Computed values

formula & symmetry & system & functional & result & lab value \\
\hline
Ca$_{7}$GeTe$_{8}$F$_{48}$ & R3m, No. 160 & - & r²SCAN0 & density 3.09 g/cm³; energy above competing phases 126 meV/atom & - \\
LiPtAl$_{2}$ & Fm$\bar{3}$m, No. 225 & - & r2SCAN & formation energy -0.89 eV/atom & - \\
Zn$_{3}$Ge$_{7}$P$_{6}$ & I$\bar{4}$3m, No. 217 & - & r2SCAN & volume 20.6 Å³/atom & - \\
MnScN & P4/nmm, No. 129 & - & r2SCAN & formation energy -1.41 eV/atom & - \\
Li$_{2}$IrAl$_{2}$ & R$\bar{3}$m, No. 166 & - & r2SCAN & volume 14.3 Å³/atom & - \\
Li$_{7}$Ba$_{6}$Cu$_{3}$MgGe$_{4}$Si$_{2}$S$_{24}$ & P1, No. 1 & point defect P$_{\mathrm{S}}$ & r2SCAN & room-temperature width of the acceptor's emission band 0.31 eV & - \\
cubic RuTe$_{2}$ & - & - & HSE06 & calculated least direct gap 0.99 eV; calculated band gap with spin-orbit coupling 0.68 eV & band gap 0.39 eV (single crystal, optical absorption) \\
Ba$_{2}$CeN$_{2}$ & R$\bar{3}$m, No. 166 & - & r²SCAN+U & largest atomic moment 0.83 μB; magnetisation 0.00 T; size of the spin polarisation at Fermi level 0.00 %; lead of parallel spins over the best other order -26 meV per magnetic atom & - \\